With DFT-PBE, we obtain for AlSbP$_{2}$I$_{2}$ (P2/m) a volume of 28.1 Å³/atom.

With DFT-PBEsol, we obtain for InGaAl4N6 (Cm) (-0.8% biaxial strain in the (100) plane) a volume of 11.2 Å³/atom.

With MACE-MPA-0 (machine-learned potential), we obtain for Sn$_{3}$N$_{4}$ (I-43d) (at 20 GPa) a volume of 11.0 Å³/atom.

With PET-MAD-S 1.6 (machine-learned potential), we obtain for Ga7InN8 (Cmmm) a volume of 9.8 Å³/atom.

With DFT (r2SCAN), we obtain for WGeSi (I4mm) a volume of 14.2 Å³/atom.

Calculations on SnGeSSe (R3m) with DFT-PBE yield a volume of 24.4 Å³/atom.

Calculations on MnHgTe2 (P-4m2) with DFT-PBEsol (remark: not the ground state) yield a volume of 32.3 Å³/atom.

With PET-OMAD-S (machine-learned potential), we obtain for ordered Sn$_{0.5}$Si$_{0.5}$O$_{2}$ (Pmmm) (at 10 GPa) a volume of 9.7 Å³/atom.

With DFT-PBE, we obtain for Ge2SeTe (R-3m) (at 1 GPa) a volume of 24.4 Å³/atom.

With DFT-PBEsol, we obtain for Ag4FCl3 (P4/mmm) (-1% biaxial strain in the (110) plane) a volume of 18.7 Å³/atom.

With r2SCAN+rVV10, we obtain for Ba$_{3}$HfTi$_{2}$O$_{9}$ (P4mm) (-2% uniaxial deformation along [001]) a volume of 13.1 Å³/atom.

Calculations on Mg2ZnO3 (P-3m1) with r2SCAN+D4 yield a volume of 9.4 Å³/atom.

With DFT (r2SCAN), we obtain for Ca$_{2}$SnPBr$_{3}$ (P4/mmm) a volume of 29.6 Å³/atom.

With PW91, we obtain for Ru$_{7}$Si$_{4}$ (P-6m2) a volume of 14.4 Å³/atom.

With DFT-PBE, we obtain for PbSiCSe (R3m) (at 2 GPa) a volume of 23.1 Å³/atom.

With DFT-PBE, we obtain for orthorhombic tridymite (SiO$_{2}$) (C222$_{1}$) (under biaxial strain of +2% in the (001) plane) a volume of 16.3 Å³/atom. Experimentally, unstrained SiO2 (C2221) has a volume of 15.08 Å³/atom (diffraction).

Calculations on GdFePt (Imma) (under biaxial strain of -1.2% in the (001) plane) with DFT-PBE yield a volume of 17.7 Å³/atom.

Calculations on FeCoPtNi (Pmmm) with SevenNet-l3i5 (machine-learned potential) yield a volume of 12.3 Å³/atom.

With EAM (force field), we obtain for Fe$_{3}$Ni$_{4}$ (C2/m) (under biaxial strain of -1% in the (100) plane) a volume of 10.5 Å³/atom.

Calculations on Hf$_{2}$Zr$_{2}$C$_{3}$N (R-3m) with DFT-PBE yield a volume of 12.6 Å³/atom.

Calculations on ordered Hf$_{0.25}$Zr$_{0.75}$S$_{2}$ (P-42m) (at 6 GPa) with DFT-PBE yield a volume of 19.5 Å³/atom.

Calculations on MnTe (P6$_{3}$/mmc) with MACE-MPA-0 (machine-learned potential) yield a volume of 23.9 Å³/atom. In experiments on MnTe (Fm-3m), the volume is 26.73 Å³/atom (diffraction).

With DFT-PBE, we obtain for In2AlP2Sb (Imm2) (+0.75% biaxial strain in the (100) plane) a volume of 27.7 Å³/atom.

With LAK, we obtain for Ca$_{2}$LaGeP (P4mm) a volume of 33.8 Å³/atom.